Within r²SCAN+rVV10, In₂O₂F₆ (Fmmm, orthorhombic) is found to have an O–O nearest-neighbor distance of 1.20 angstrom and a first-neighbor distance r(In–F) of 2.07 angstrom. TmSO₅H (P2₁/c, monoclinic) was studied in r2SCAN meta-GGA, where its cell volume per atom equals 10.7 Å^3/atom. In the lab, TmSO5H (P21/c) shows a volume of 10.72 Å³/atom (100 K, diffraction). Within r2SCAN meta-GGA, CoLiAs (P4/nmm, tetragonal) is found to have a maximum ρλ over the transport axes of 43.2 ×10⁻¹⁶ Ω m². Within r²SCAN+rVV10, K3InBr6 (P21/c) is found to have an In-site V_zz of 1.73 ×10²¹ V/m², an electric field gradient asymmetry η at the indium nucleus of 0.21, an absolute value of the nuclear quadrupole coupling constant of indium of 32.4 MHz and a highest In NQR frequency of 5.38 MHz. Al₆CrLi (P4/mmm, tetragonal) was studied in r2SCAN meta-GGA, where its plasma energy equals 3.81 eV, its Fermi velocity v_F (rms) equals 6.31 ×10⁵ m/s, its ρ_0λ product equals 22.8 ×10⁻¹⁶ Ω m², its ħω_p,min equals 3.68 eV, its largest intraband plasma frequency equals 3.88 eV and its ρ_0λ along the best axis equals 21.9 ×10⁻¹⁶ Ω m². IrTlRb₂O₄ (I4̄m2, tetragonal) was studied in r2SCAN meta-GGA, where its Tl-site V_zz equals 1.09 ×10²¹ V/m², its electric field gradient asymmetry η at the thallium nucleus equals 0.00, its O-site V_zz equals -2.47 ×10²¹ V/m², its electric field gradient asymmetry η at the oxygen nucleus equals 0.65, its absolute value of the nuclear quadrupole coupling constant of oxygen equals 1.53 MHz and its highest O NQR frequency equals 0.428 MHz. SnAu₃Ba₄ (Pmm2, orthorhombic) was studied in r2SCAN meta-GGA, where its imaginary part of the interband dielectric function at 3 eV equals 5.2 and its imaginary part of the interband dielectric function at 5 eV equals 6.8. Ca4Cu4Si3 (Cmcm) was studied in r2SCAN meta-GGA, where its width of the hyperbolic region equals 0.00 eV and its interband ε_2 averaged over 800–2500 nm equals 25. Within r2SCAN meta-GGA, Rh₂CoCr (I4/mmm, tetragonal) is found to have a log-log slope of magnetic moment versus volume of 1.18 and a bulk modulus of 192 GPa. Cu₄Pt₂La₃ (C2/m, monoclinic) was studied in r2SCAN meta-GGA, where its width of the hyperbolic region equals 0.00 eV and its interband ε_2 averaged over 800–2500 nm equals 34. Within r2SCAN meta-GGA, Cd₂K₂Si₂O₇ (P3̄1m, trigonal) is found to have a number of 3p electrons per potassium atom in filled states of 6.0, a centroid of the occupied K 3p PDOS (E_VBM = 0) of -12.41 eV, a number of 4d electrons per cadmium atom in filled states of 9.9, a centroid of the occupied Cd 4d PDOS (E_VBM = 0) of -6.32 eV, a number of 3p electrons per silicon atom in filled states of 0.9 and a centroid of the occupied Si 3p PDOS (E_VBM = 0) of -4.02 eV. Within r²SCAN + spin-orbit coupling, YBi15O24 (Pm) is found to have an energy separation of the spin-split valence bands of 0.00 meV, a spin splitting Δ_CB of 0.00 meV and a spin-splitting coefficient α for conduction electrons of 0.11 eV Å. AlPt₂SrGe (P4/nmm, tetragonal) was studied in r2SCAN meta-GGA, where its imaginary part of the interband dielectric function at 0.5 eV equals 80, its imaginary part of the interband dielectric function at 0.75 eV equals 49, its imaginary part of the interband dielectric function at 1 eV equals 31, its imaginary part of the interband dielectric function at 1.25 eV equals 18, its imaginary part of the interband dielectric function at 1.5 eV equals 13 and its imaginary part of the interband dielectric function at 2 eV equals 7.9. NpNaRb₂O₄ (P2/m, monoclinic) was studied in r2SCAN meta-GGA, where its electron effective mass along the b axis equals 3.9 m0. Within r2SCAN meta-GGA, Co5Al2GeB2 (P4/mbm) is found to have an average atomic basin volume of cobalt from Bader analysis of 12.2 Å3, an average atomic basin volume of aluminum from Bader analysis of 5.2 Å3, an average atomic basin volume of germanium from Bader analysis of 12.6 Å3 and an average atomic basin volume of boron from Bader analysis of 8.2 Å3. Within r2SCAN meta-GGA, Al₄CrZr (Pmma, orthorhombic) is found to have an average atomic basin volume of zirconium from Bader analysis of 17.2 Å3, an average atomic basin volume of chromium from Bader analysis of 25.0 Å3 and an average atomic basin volume of aluminum from Bader analysis of 14.7 Å3.